Simulation summary

formula  symmetry  case  experimental value  functional  atomic volume [Å³ per atom]
Y2Ge2O7  C2/m  +1% biaxial strain in the (001) plane  unstrained Y2Ge2O7 (P43212): volume = 13.01 Å³/atom (295 K, diffraction)  HSE06  14.2
Sr2YAgF8  I4/mmm  -  -  PBEsol  15.0
CdCu2SnTe3Se  Cm  -  -  vdW-DF3-opt1  28.4
Pb2Zn3STe4  R3m  -  -  optB88-vdW  33.0
LuSbCl6  C2  -  -  PBEsol+D3(BJ)  25.9
NaPt2Se3  R-3m  -  -  HSE06  23.4
Tl2HfBr6  C2/m  -  -  HSE06  35.3
Y2NiSi  Amm2  -  -  MACE-MPA-0 (machine-learned potential)  21.4
InGa2AlAs4  P-4m2  -  -  PBEsol  24.1
ordered ScAl0.25Ga0.75  Cm  -  -  PBEsol  19.2
SrNiCu2  R3m  -  -  LDA  17.8
RaBe2As2  I4/mmm  -  -  PBEsol  19.9
KAlH2  Cmcm  -  -  HSE06  19.5
α-Rb2Te  -  -  -  LDA  41.2
InN  -  -  volume = 15.39 Å³/atom (diffraction)  MACE-MPA-0 (machine-learned potential)  16.2
rock-salt ZnS  Fm-3m  -  ZnS (10-layer polytype, P63mc): volume = 19.76 Å³/atom (diffraction)  LAK  16.8
SbSeCl  P63mc  -  -  r²SCAN+D3(BJ)  28.0
Cd5Hg2S6Se  Imm2  -1% uniaxial strain along [100]  -  HSE06  26.0
Y3GaO  Pm-3m  -  -  optB86b-vdW  20.3
Hf2Nb2NiPd  P4mm  -  -  r²SCAN  17.4
WRu  Pmma  -  -  r²SCAN+D3(BJ)  14.6
MgCu2SnTe4  I-4  -  -  PET-MAD-S 1.6 (machine-learned potential)  30.0
CaZn3Al  I4mm  at 2 GPa  -  r²SCAN  18.5
V3PdCu  Fmm2  -  -  HISS  13.0
Mo2N  R-3m  at 8 GPa  Mo2N (I41/amd) at ambient pressure: volume = 11.76 Å³/atom (diffraction)  WC  11.6
Zr2BiSb  R3m  -0.75% uniaxial strain along [0001]  -  PBEsol  24.9
ordered Zn0.5Cd0.5S  P4/mmm  -  -  SevenNet-0 (machine-learned potential)  18.9
AlHfPd2  P4/mmm  -  -  HSE06  16.1
BaHfV2O8  P-3m1  -  -  HISS+SOC  16.4
HfIr2In  P4/mmm  -  -  vdW-DF2  18.5
TiIrGe  P-6m2  -  -  MS-B86bl  14.9
BaCuSn2Ge  I4mm  -  -  LDA  23.6